Computed values

Measurements on AgI (F-43m) find a volume of 34.31 Å³/atom (diffraction). We ran vdW-DF on zinc-blende silver iodide and found that its atomic volume is 39.8 Å³/atom.
We ran PET-MAD-S 1.6 (machine-learned potential) on BeZnSeTe (space group P3m1) and found that its single-crystal elastic constant C44 is 28.97 GPa, its ν_VRH is 0.250, its polycrystalline longitudinal elastic wave velocity vl is 4.486 km s⁻¹, its polycrystalline transverse sound velocity is 2.590 km s⁻¹ and its Debye temperature from elastic constants is 302.2 K.
When NaCl-type barium sulfide ((111) biaxial strain, ε = -0.75%) is calculated with RPBE, the average electron effective mass is 0.46 mₑ.
When ScP₂ (space group P6/mmm) is calculated with r2SCAN, the DOS near EF (about ±0.2 eV) is 0.428 states/eV per atom and the ⟨vF⟩ is 8.807 10⁵ m/s.
When SnSi₃ (space group P3m1) is calculated with SCAN, the atomic volume is 23.3 Å³/atom.
We ran HSE06 on Ni3Pb2S2 (space group R-3m) and found that its calculated E_gap is 0.00 eV.
As measured, BN (cubic (cBN), F-43m) at ambient pressure has a density of 3.43 g/cm³ (293 K). As measured, BN (zincblende, F-43m) at ambient pressure has a = 3.615 Å (298 K). We ran PBEsol on cubic boron nitride (pressurized to 4 GPa) and found that its unit cell dimension a is 3.595 Å, its mass per unit volume is 3.548 g/cm^3, its mean NN distance is 1.557 Å, its minimum distance from N to its nearest neighbors is 1.557 Å, its maximum first-shell bond length around nitrogen is 1.557 Å and its ΔV/V0 is -1.012 %.
When Sn (β-Sn, I41/amd) is measured, the highest zone-centre phonon is 126.6 cm⁻¹ (Γ5 mode, zero-pressure value of fit to pressure data, Raman spectroscopy). When β-tin (space group I4₁/amd) (pressurized to 2 GPa) is calculated with GFN1-xTB (tight binding) (remark: without LO-TO splitting), the maximum zone-center phonon frequency (no LO-TO splitting) is 214 1/cm.
When Ba₂MoWO₈ (space group I4̄) is calculated with PBEsol, the calculated E_gap is 4.12 eV.
When cubic barium chloride is calculated with LDA, the average electron effective mass is 0.87 mₑ.
Experiment gives NiSe (P63/mmc) a density of 7.2 g/cm³ (hexagonal, 298 K) and a = 3.66, c = 5.36 Å (NiAs type). We ran PBEsol on hexagonal nickel selenide and found that its mass per unit volume is 7.755 g/cm^3, its mean NN distance is 2.464 Å, its unit cell dimension a is 3.652 Å, its c-axis length is 5.104 Å and its mean distance d_avg of the 6 nearest atoms from the Se site is 2.464 Å.
When TiSi₂C₃ (space group I4̄m2) ((001)-plane biaxial strain: +1%, cell clamped out of plane) is calculated with HSE06, the calculated minimum direct energy gap is 1.723 eV.
We ran r2SCAN on B2 cobalt aluminide (space group Pm3̄m) (uniaxial [110] strain of +1.5%) and found that its DOS near EF (about ±0.2 eV) is 0.356 states/eV per atom, its ħω_p (directional average) is 3.780 eV, its ρ0λ averaged over transport directions is 19.84 10⁻¹⁶ Ω m², its strain energy is 2.810 meV/atom and its uniaxial stress (tension positive) is 5.177 GPa.
We ran PBEsol on ZrMoN (space group P3m1) and found that its DOS near EF (about ±0.2 eV) is 0.314 states/eV per atom, its ⟨vF⟩ is 5.676 10⁵ m/s, its modulus of rigidity (Hill average) is 114.1 GPa, its VRH Young's modulus is 292.7 GPa, its single-crystal elastic constant C11 is 415.8 GPa and its single-crystal elastic constant C12 is 105.8 GPa.
We ran PBEsol on Ta3V (space group Fm-3m) and found that its calculated E_gap is 0.00 eV.
We ran WC on CdSnS2 (space group P-6m2) and found that its DOS near EF (about ±0.2 eV) is 0.115 states/eV per atom.